Simulation summary

crystal & symmetry & method & result & observed \\
\hline
TaS$_2$I$_2$ & C2/m & HSE06 & theoretical minimum direct band gap 2.39 eV & - \\
Cu2OCl2 & Fddd & HSE06 & theoretical minimum direct band gap 3.14 eV & - \\
AlCsTe$_2$ & I4/mcm & HSE06 & theoretical minimum direct band gap 2.96 eV & - \\
BN & P63mc & HSE06 & theoretical minimum direct band gap 9.12 eV & BN (hexagonal (layered), P63/mmc): smallest direct gap = 6.42 eV (film, 300 K, photocurrent excitation spectroscopy) \\
lanthanum polyphosphate & C222$_1$ & HSE06 & theoretical minimum direct band gap 7.51 eV & - \\
NaRuO3 & Pnma & HSE06 & theoretical minimum direct band gap 1.42 eV & - \\
CaCdGe2N4 & I-4 & HSE06 & theoretical minimum direct band gap 2.69 eV; theoretical fundamental gap including spin–orbit effects 2.69 eV & - \\
HfNa$_8$O$_6$ & R$\bar{3}$ & HSE06 & theoretical minimum direct band gap 4.34 eV & - \\
titania & C2/m & r²SCANh & theoretical minimum direct band gap 4.05 eV; volumetric mass density 3.70 g/cm^3; formation energy ΔE$_{cp}$ relative to the most competing phases 42 meV atom⁻¹ & TiO2 (anatase, I41/amd): smallest direct gap = 3.5 eV; TiO2 (rutile, P42/mnm): density = 4.25 g/cm³ \\
K$_3$Bi$_2$P$_3$O$_{12}$ & C2/c & HSE06 & theoretical minimum direct band gap 5.34 eV; theoretical fundamental gap including spin–orbit effects 4.53 eV & - \\
Ga2SbP & I-42d & HSE06 & theoretical minimum direct band gap 1.71 eV & - \\
Mo$_2$W$_5$Te$_{14}$ & Ama2 & HSE06 & theoretical minimum direct band gap 1.48 eV; theoretical fundamental gap including spin–orbit effects 1.14 eV & - \\